Computed values

Calculations on rhombohedral Ni3S2 with DFT (PBE) yield a computed band gap E_g of 0.0 eV. Experimentally, Ni3S2 (R32) has a band gap of 0 eV (a metal, no gap).